According to GGA-PBEsol, the (010) surface of TaWO4 (space group Cmmm) (7.1 Å film) has a work function of 5.42 eV. At the DFT-LDA level, bronze-phase TiO2 shows a volume of 11.5 Å³ per atom. When TiO2 (P42/mnm) is measured, the volume is 10.41 Å³/atom (diffraction). At the r²SCAN+D3(BJ) level, Hg3Bi2S2Cl8 (space group C2/m) shows a G_Hill of 11.57 GPa, a Young's modulus (Voigt–Reuss–Hill average) of 30.91 GPa and a polycrystalline Poisson's ratio ν (Hill average) of 0.336. At the revTPSS level, In substituting for Si (In_Si) (site 1 of 3) in ordered Sn0.25Si0.25Ge0.5 (space group Pm, monoclinic) (1 in 6) (remark: doubtful: it includes the strain energy of another functional's geometry) shows a ΔE_sub of 0.44 eV. According to GGA-PBEsol, the (001) face of Co2Fe2Mn (space group C2/m, monoclinic) (13.3 Å film) has a magnetization M of 2.16 μ_B/atom. At the GGA-PBE level, ordered Cs0.75Rb0.25H (space group Pm-3m, cubic) (remark: doubtful: it includes the strain energy of another functional's geometry) shows a mixing enthalpy with respect to Fm-3m CsH and Fm-3m RbH of 7.353 meV atom⁻¹. At the SevenNet-l3i5 (machine-learned potential) level, Co substituting for Ni (Co_Ni) in AlNi (space group R-3m, rhombohedral) (1 in 16) shows a ΔE_sub of 0.30 eV. At the HSE06@PBE level, the (010) face of AlGa2As3 (space group Imm2, orthorhombic) (12.2 Å film) shows a computed VBM–CBM gap of 1.60 eV. According to HSE, tetragonal RuSrO3 (space group I4/mcm, tetragonal) has a largest on-site spin moment of 1.421 μB. In experiments on RuSrO3 (perovskite, Pnma), the ordered moment is 1.4 μB (for Ru, neutron diffraction). According to r²SCAN, Sn2Si3Ge5 (space group R3m) has a lattice parameter a of 4.082 Å and a unit cell dimension c of 50.16 Å. At the GGA-PBEsol level, C substituting for N (C_N) (next to 3 Ge and 1 Sn) in SnGe2N4 (space group Imma, orthorhombic) (6.25% C) shows a computed largest Eg near the Fermi energy of 0.290 eV and a computed HOMO-LUMO energy gap ΔEHL of 0.000 eV. According to GGA-PBE, ordered Sc0.6Al0.4N (space group I4/mmm, tetragonal) has a computed direct band gap of 0.304 eV.